DFT results

WC predicts that a (100)-oriented surface of FeLiP [P4/nmm, tetragonal] (t_film = 3.7 Å) (remark: doubtful) has a density of electronic states g(E) within roughly 0.2 eV on either side of the Fermi level of 0.949 states/eV per atom.

DFT-PBE gives α-W a cell volume per atom of 16.1 Å3/atom. When it is measured, the volume is 15.85 Å³/atom (diffraction).

r2SCAN+D4 gives a neutral Va_{Se} center in Cd2SSe2Zn [I-4m2, tetragonal] (30-site supercell, all Δμ = 0 relative to the elemental phases) (remark: doubtful: it includes the strain energy of another functional's geometry) a defect formation enthalpy ΔH_f of 3.07 eV.

DFT-PBEsol gives Cr [Im-3m, cubic] an a of 2.814 Å, a crystal density of 7.747 g/cm3, a mean nearest-neighbour (NN) spacing of 2.437 Å and a minimum distance between any two atoms of 2.437 Å. In experiments on Cr (Im-3m), a = 2.89 Å (α, bcc, Pd-containing alloy, lattice constant unchanged from pure Cr) and the density is 7.16 g/cm³ (300 K).

DFT-PBEsol predicts that a Mn_{Mo} center (next to 4 Mo and 4 W) in Mo2W [C2/m, monoclinic] (1/24 substitution) has a substitution energy of 0.62 eV.

r2SCAN+rVV10 predicts that an Ag_{Ni} center (next to 1 Ge, 6 Ni and 6 Si) in GeNi4Si3 [R3, rhombohedral] (1/16 substitution) (remark: doubtful: it includes the strain energy of another functional's geometry) has a substitution energy of 2.70 eV.

DFT-PBE gives the (100) surface of ZrTiSi2 [Pmn21] (7.4 Å film) a density of electronic states g(E) within roughly 0.2 eV on either side of the Fermi level of 0.590 states/eV per atom.

DFT-PBEsol predicts that a (11-20)-oriented surface of Co3Fe [P-6m2, hexagonal] (t_film = 6.1 Å) has a density of electronic states g(E) within roughly 0.2 eV on either side of the Fermi level of 0.972 states/eV per atom and a maximum site-projected spin moment of 2.851 Bohr magnetons.

AM05 gives an O_{N} center (next to 3 V) in Ga3N8V3 [P-6, hexagonal] (1/16 substitution) (remark: doubtful) a density of electronic states g(E) within roughly 0.4 eV on either side of the Fermi level of 0.256 states/eV per atom.

DFT-r2SCAN predicts that the (11-20) surface of Al2NP [P3m1] (5.2 Å film) has an ionization potential of 5.57 eV.

DFT-PBE gives a (11-20)-oriented surface of Pb2STe [R-3m, rhombohedral] (t_film = 8.9 Å) a γ_surf of 0.21 J m⁻².

DFT (LDA) gives a neutral Si_{Zn} center in Cl6SiZn [R-3, rhombohedral] (32 atoms/cell) a calculated max. energy gap near E_F of 1.630 eV and a calculated energy gap between occupied and unoccupied states of 1.630 eV.